* L12 Au3Ni(111) slab, 9.2 Å slab: DFT-PBEsol work function 5.35 eV
* ordered Hf0.5Ti0.5NbO4 (space group Cm, #8): DFT-PBE (remark: doubtful) density of states within about 0.4 eV of the Fermi energy 0.212 states/eV per atom
* tantalum(V) nitride (Ta3N5) (space group Cmcm, #63), (001) facet, 15.4 Å slab: DFT-PBEsol surface energy 1.91 J/m²
* KMgSb(100) slab (space group P4/nmm, #129), 9.7 Å slab: vdW-DF-cx (remark: doubtful: it includes the strain energy of another functional's geometry) surface energy 0.58 J/m²
* ordered Hf0.5Ti0.5O2 (space group P21, #4): hybrid DFT (HSE06) calculated max. energy gap near EF 4.026 eV, calculated energy separation between the highest filled and lowest empty states 4.026 eV; vs experiment: Hf0.5Ti0.5O2 (orthorhombic, Pbcn): optical gap 3.42 eV (film, as deposited, indirect allowed transition, XPS Hf:Ti 0.48:0.52, optical absorption)
* ScVS2Se2 (space group P3m1, #156), neutral S antisite on the Se site (next to 3 Sc), supercell size: 24 atoms: DFT (LDA) density of states within about 0.4 eV of the Fermi energy 0.568 states/eV per atom, spin polarisation of the electronic states near the Fermi level -9.39 %, cell spin magnetic moment 3.351 μB, maximum atom-resolved spin moment 1.017 μB
* In2S2Te (space group C2, #5): rev-vdW-DF2 volume per atom 26.3 Å3/atom
* Mo3SeS2Te3, sheet: DFT-PBEsol (remark: doubtful) ionization potential (IP) 5.47 eV
* ordered NaTa0.5Nb0.5O3 (space group R3, #146): hybrid DFT (HSE06) calculated max. energy gap near EF 4.162 eV, calculated energy separation between the highest filled and lowest empty states 4.162 eV
* HfSnGe2O8 (space group C222, #21), neutral Ge vacancy, supercell size: 36 atoms: TPSS cell spin magnetic moment 4 μB, maximum atom-resolved spin moment 0.583 μB
* wurtzite zinc selenide(10-10) slab, 3.5 Å slab: DFT-PBE mean distance to the closest neighbouring atom 2.402 Å, vertical distance between the film's topmost and bottommost nuclei 1.685 Å, minimum distance between any two atoms 2.402 Å
* In2GaP2As(010) slab (space group Imm2, #44), 6.1 Å slab: HSE06@PBE EA 4.26 eV
* β-silver telluride (space group P21/c, #14): r²SCAN+D4 calculated band-gap energy 0.00 eV; vs experiment: band gap 0.06 eV (bulk)
* Cu2TeS2Se2 (space group Fmm2, #42): PBE+D3(BJ) volume per atom 22.8 Å3/atom
* FeB-type hafnium monosilicide(100) slab, 17.0 Å slab: DFT (LDA) surface energy 2.82 J/m²
* LiSiNO (space group Pca21), (100) surface, 7.9 Å film: CHGNet 0.3.0 (machine-learned potential) surface energy 1.21 J/m²
* NiAgAl2(11-20) slab (space group R-3m, #166), 7.0 Å slab: DFT-PBE work function 4.41 eV
* ordered GaTe0.5Se0.5 (space group P63mc, #186), sheet, layer count 3: DFT (LDA) cleavage energy 0.16 J/m²
* K4ZnPAs (space group R3m, #160), neutral P antisite on the As site, supercell size: 28 atoms: DFT (LDA) calculated max. energy gap near EF 0.709 eV, calculated energy separation between the highest filled and lowest empty states 0.709 eV
* Be2Zn3SeSTe3 (space group Pm): PET-MAD-S 1.6 (machine-learned potential) incompressibility 56 GPa
* BaB2S4 (space group Cc, #9), neutral B interstitial, 28-atom host supercell, chemical potentials taken from the elemental phases: DFT-PBEsol formation energy 2.58 eV
* HfSiC2 (space group P63mc), (11-20) surface, 6.6 Å film: DFT-PBEsol (remark: doubtful: it includes the strain energy of another functional's geometry) surface energy 1.51 J/m²
* MoReS4 (space group Pmmn), sheet, 1 layer: rev-vdW-DF2 formation energy -0.70 eV atom⁻¹
* inverse spinel magnesium gallate (space group Imma, #74), neutral Ga antisite on the Mg site, 28-atom host supercell, chemical potentials taken from the elemental phases: r²SCAN+rVV10 (remark: doubtful: it includes the strain energy of another functional's geometry) formation energy 3.92 eV
* rock salt titanium nitride(001) slab, 14.7 Å slab: DFT-PBEsol density of states within about 0.2 eV of the Fermi energy 0.448 states/eV per atom
* Nb3CN2 (space group P-6m2), neutral C vacancy, 24-atom cell, from the pure elements: DFT-PBE (remark: doubtful: it includes the strain energy of another functional's geometry) formation energy 1.82 eV
* TiVS2, (010) film, about 12 Å thick (on the ordered crystal's own axes), with Cr for the outermost Ti: rVV10 (remark: doubtful) net magnetic moment μ 0.25 Bohr magnetons per atom
* Al4In7GaN12 (space group P3m1, #156), neutral Al vacancy (site 1 of 2), 24-atom host supercell, chemical potentials taken from the elemental phases: MACE-MPA-0+D3(BJ) (machine-learned potential) formation energy 8.47 eV
* MoSi2-type AlAu2(001) slab, 8.8 Å slab: DFT (r2SCAN) work function 4.69 eV
* D022 VNi3: DFT-PBEsol volume per atom 10.8 Å3/atom; vs experiment: volume 11.31 Å³/atom (diffraction)
* Nb2W2S4TeSe3, sheet: PBEsol+SOC (remark: doubtful) work function 5.70 eV
* nickel gallium sulfide (NiGa2S4), sheet: DFT-PBE calculated energy separation between the highest filled and lowest empty states 0.177 eV